First-principles data

Experimentally, MgPd (Pm-3m) has a = 3.17 Å (B2). CsCl-type MgPd (Pm-3m) was studied in PBEsol, where its length of lattice vector a equals 3.142 Å, its mass per unit volume equals 7.001 g/cc and its mean nearest-neighbor separation equals 2.721 Å.

Experiment gives K2Se (Fm-3m) a = 7.676 Å (antifluorite) and a density of 2.29 g/cm³. antifluorite K2Se was studied in PBEsol, where its length of lattice vector a equals 7.585 Å, its mass per unit volume equals 2.393 g/cc, its mean nearest-neighbor separation equals 3.284 Å, its shortest K–neighbor distance in the first coordination shell equals 3.284 Å and its largest K–ligand distance in the first coordination shell equals 3.284 Å.

Within PBEsol, B2PSb (R3m) is found to have a length of lattice vector a of 3.452 Å, a c-axis lattice parameter of 17.00 Å, a mass per unit volume of 4.952 g/cc, a mean nearest-neighbor separation of 2.026 Å, a shortest B–neighbor distance in the first coordination shell of 1.926 Å and a largest B–ligand distance in the first coordination shell of 2.277 Å.

As measured, Pt (Fm-3m) has a = 3.9 Å (fcc, 298 K) and a density of 21450 kg/m³ (cubic, 293 K). Within PBEsol, Pt (Fm-3m) is found to have a length of lattice vector a of 3.918 Å, a mass per unit volume of 21.54 g/cc, a mean nearest-neighbor separation of 2.771 Å, a shortest Pt–neighbor distance in the first coordination shell of 2.771 Å and a largest Pt–ligand distance in the first coordination shell of 2.771 Å.

Measurements on PtSn2 (Fm-3m) find a = 6.43 Å (fluorite type (C1), 298 K). fluorite-type PtSn2 (Fm-3m) was studied in PBEsol, where its length of lattice vector a equals 6.452 Å, its mass per unit volume equals 10.70 g/cc and its mean nearest-neighbor separation equals 2.794 Å.

Experiment gives Li (Fm-3m) a = 4.388 Å (γ, fcc, cold-worked, below -201 C) and a density of 0.5445 g/cm³ (ccp, 78 K). Within PBEsol, face-centered cubic Li is found to have a length of lattice vector a of 4.310 Å, a mass per unit volume of 0.576 g/cc, a mean nearest-neighbor separation of 3.047 Å and an average nearest-neighbor distance around Li (CN = 12) of 3.047 Å.

In the lab, unstrained Lu (hcp, P63/mmc) shows a = 3.5, c = 5.55 Å (298 K) and a density of 9.84 g/cm³. Within PBEsol, hcp Lu (+1% biaxial strain parallel to (0001)) is found to have a length of lattice vector a of 3.480 Å, a c-axis lattice parameter of 5.328 Å, a mass per unit volume of 10.40 g/cc, a mean nearest-neighbor separation of 3.337 Å, a shortest Lu–neighbor distance in the first coordination shell of 3.337 Å and a largest Lu–ligand distance in the first coordination shell of 3.480 Å.

Experimentally, Mg2CaAs2 (Al2CaSi2 type, P-3m1) at ambient pressure has a = 4.34, c = 7.13 Å (X-ray diffraction) and a density of 3.4 g/cm³ (X-ray density). Mg2CaAs2 (P-3m1) (pressure: 2 GPa) was studied in PBEsol, where its length of lattice vector a equals 4.294 Å, its c-axis lattice parameter equals 6.937 Å, its mass per unit volume equals 3.576 g/cc, its mean nearest-neighbor separation equals 2.694 Å, its shortest As–neighbor distance in the first coordination shell equals 2.616 Å and its largest As–ligand distance in the first coordination shell equals 3.005 Å.

As measured, SrS (Fm-3m) at ambient pressure has a density of 3.643 g/cm³. As measured, SrS (cubic, Fm-3m) at ambient pressure has a = 6.02 Å. Within PBEsol, B1 SrS (pressure: 6 GPa) is found to have a length of lattice vector a of 5.796 Å, a mass per unit volume of 4.084 g/cc, a mean nearest-neighbor separation of 2.898 Å, a shortest Sr–neighbor distance in the first coordination shell of 2.898 Å, a largest Sr–ligand distance in the first coordination shell of 2.898 Å and a ΔV/V of -8.811 %.

Experimentally, PbO2 (P42/mnm) has a = 4.941, c = 3.374 Å (plattnerite) and a density of 9.38 g/cm³ (given as specific gravity). Within PBEsol, beta-PbO2 (P42/mnm) is found to have a length of lattice vector a of 5.000 Å, a c-axis lattice parameter of 3.413 Å, a mass per unit volume of 9.312 g/cc, a mean nearest-neighbor separation of 2.175 Å and an average nearest-neighbor distance around Pb (CN = 6) of 2.180 Å.

GaAlN2 (P3m1) (+1% biaxial strain in the (0001) plane) was studied in PBEsol, where its length of lattice vector a equals 3.178 Å, its c-axis lattice parameter equals 5.070 Å, its mass per unit volume equals 4.672 g/cc, its mean nearest-neighbor separation equals 1.916 Å, its shortest Ga–neighbor distance in the first coordination shell equals 1.944 Å and its largest Ga–ligand distance in the first coordination shell equals 1.963 Å.

In the lab, BPO4 (tetragonal, I-4) shows a = 4.338, c = 6.651 Å (hydrothermally grown). In the lab, unstrained BPO4 (high-cristobalite type, I-4) shows a density of 2.76 g/cm³ (flotation). Within r2SCAN, cristobalite-type BPO4 (I-4) (+1% biaxial strain parallel to (110)) is found to have a length of lattice vector a of 4.367 Å, a c-axis lattice parameter of 6.728 Å, a mass per unit volume of 2.738 g/cc, a mean nearest-neighbor separation of 1.476 Å and a strain perpendicular to the (110) plane of -0.410 %.

Experiment gives Rb2Se (Fm-3m) a = 8.01 Å (quoted from the D'Ans-Lax handbook) and a density of 3.22 g/cm³ (cubic, 298 K). antifluorite Rb2Se (Fm-3m) was studied in r2SCAN, where its length of lattice vector a equals 8.052 Å, its mass per unit volume equals 3.179 g/cc, its mean nearest-neighbor separation equals 3.487 Å, its shortest Rb–neighbor distance in the first coordination shell equals 3.487 Å and its largest Rb–ligand distance in the first coordination shell equals 3.487 Å.

In experiments on unstrained SrAlSiH (P3m1), a = 4.214, c = 4.952 Å (powder). Within PBEsol, SrAlSiH (P3m1) (-2.25% biaxial strain in the (0001) plane) is found to have a length of lattice vector a of 4.109 Å, a c-axis lattice parameter of 4.880 Å, a mass per unit volume of 3.344 g/cc, a mean nearest-neighbor separation of 2.088 Å, a shortest Al–neighbor distance in the first coordination shell of 1.758 Å and a largest Al–ligand distance in the first coordination shell of 1.758 Å.

Measurements on BN (F-43m) find a = 3.6 Å (cubic) and a density of 3.48 g/cm³ (cubic, zincblende, theoretical density). BN (F-43m) was studied in PBEsol, where its length of lattice vector a equals 3.608 Å, its mass per unit volume equals 3.511 g/cc, its mean nearest-neighbor separation equals 1.562 Å and its average nearest-neighbor distance around N (CN = 4) equals 1.562 Å.

ZrPtGe (F-43m) (+2% biaxial strain in the (111) plane) was studied in PBEsol, where its length of lattice vector a equals 6.179 Å, its mass per unit volume equals 10.11 g/cc, its mean nearest-neighbor separation equals 2.632 Å, its shortest Ge–neighbor distance in the first coordination shell equals 2.624 Å, its largest Ge–ligand distance in the first coordination shell equals 2.693 Å and its strain perpendicular to the (111) plane equals -1.540 %.